* AlScCO (P6_3mc): r²SCAN+rVV10 mean atomic volume 11.5 Å^3/atom [experimental value: AlScCO (R-3m): volume 11.55 Å³/atom (293 K, diffraction)]
* ThMg4Al2 (P42/mnm): DFT-r2SCAN mean atomic volume 22.7 Å^3/atom
* tetragonal lead(II) tellurite: r²SCAN+rVV10 mean atomic volume 16.7 Å^3/atom [experimental value: PbTeO3 (C2/c): volume 17.79 Å³/atom (diffraction)]
* BiHf2N (P6_3/mmc): DFT-r2SCAN mean atomic volume 17.6 Å^3/atom
* Mo3MgS4 (P-1): r²SCAN+rVV10 mean atomic volume 17.5 Å^3/atom
* Ga3AsTe2Se (Cm): r²SCAN+rVV10 mean atomic volume 26.9 Å^3/atom
* Ti4VGe3 (P-31m): DFT-PBEsol mean atomic volume 15.2 Å^3/atom
* Al2CuAgTe4 (I-4): DFT-r2SCAN mean atomic volume 29.0 Å^3/atom
* HfTi4N6 (Cmcm): DFT (LDA) mean atomic volume 9.6 Å^3/atom
* Fe2Nb5VSe20 (Pm): r²SCAN+rVV10 mean atomic volume 21.8 Å^3/atom
* InRhSb (Cmce): r²SCAN+rVV10 mean atomic volume 20.4 Å^3/atom
* MoBi14O24 (P1): DFT-r2SCAN mean atomic volume 17.1 Å^3/atom
* Sb2AsTe (R-3m): r²SCAN+rVV10 mean atomic volume 27.3 Å^3/atom
* Cu4Pt5Ge (P4/m): DFT-r2SCAN mean atomic volume 13.7 Å^3/atom
* La4N3 (C2/m): r²SCAN+rVV10 mean atomic volume 21.2 Å^3/atom
* Al3Ca2Si (P6/mmm): DFT-r2SCAN mean atomic volume 23.8 Å^3/atom